Computed values

Compound	Space group	Theory	Result	experimental value
VOF2	P4mm, #99	HSE06+D3	maximum local magnetic moment 0.72 μ_B; volume magnetization μ0M 0.00 T; energy of the lowest non-ferromagnetic order relative to the ferromagnetic state -20 meV per magnetic atom	-
LuVO3 perovskite	-	r2SCAN+U	calculated bandgap 1.03 eV	-
HoPd4Au2Tl	I4/mmm, #139	vdW-DF3-opt2	ΔEf -0.54 eV per atom	-
Ti2Al	P63/mmc	the RPA on formation and cohesion (on PBEsol's orbitals)	cohesive energy E_coh from ACFDT-RPA 4.29 eV per atom	-
Li2ZnGeSe4	I-4, #82	HSEsol	average volume per atom 22.8 Å³ per atom	Li2ZnGeSe4 (Pc): volume 23.15 Å³/atom (296 K, diffraction)
ordered Rb0.5K0.5Te	P-6m2, #187	DFT-r2SCAN	D_calc 3.44 g/cc; energy relative to the most stable decomposition products 0 meV per atom; atomization energy per atom 2.56 eV per atom	-
MgRhH	P4/mmm, #123	DFT-r2SCAN	ΔEf -0.46 eV per atom	-
HgBO2	P-1, #2	r2SCAN+rVV10	ΔEf -1.73 eV per atom	-
Cr2O2(CO3)	C2/c, #15	DFT-r2SCAN	maximum local magnetic moment 2.29 μ_B; volume magnetization μ0M 0.00 T; energy of the lowest non-ferromagnetic order relative to the ferromagnetic state -27 meV per magnetic atom	-
CeGa2	P6/mmm, #191	DFT-r2SCAN	maximum local magnetic moment 0.94 μ_B; volume magnetization μ0M 0.18 T; spin polarization ratio at the Fermi energy (absolute value) 64 %; energy of the lowest non-ferromagnetic order relative to the ferromagnetic state 5 meV per magnetic atom	saturation moment per atom 0.4667 μB
K4TiMn2As4	I-42m, #121	r2SCANh	ΔEf -0.76 eV per atom	-
PbCu5O6	Imma	DFT-r2SCAN	ΔEf -0.83 eV per atom	-
Fe2VS4	Pc, #7	r2SCAN+rVV10	average volume per atom 16.5 Å³ per atom	-
LiY4RhSi4	P21/m, #11	DFT-r2SCAN	minimum plasma frequency over all directions 0.98 eV; ωp (maximum over directions) 1.93 eV; rms Fermi velocity 2.20 10⁵ m/s; ρλ figure of merit 59.6 10⁻¹⁶ Ω m²; ρλ figure of merit along the optimum axis 32.7 10⁻¹⁶ Ω m²; resistivity scaling figure of merit ρ0 × λ (worst axis) 110.5 10⁻¹⁶ Ω m²	-
Li2ScCuAs2	P3m1, #156	DFT-HSE06	calculated bandgap 0.14 eV	-
TlMnF4	C2/c, #15	r2SCAN+U fit to orders, mean field	mean-field TC from exchange constants fitted to the energies of magnetic configurations 71 K	-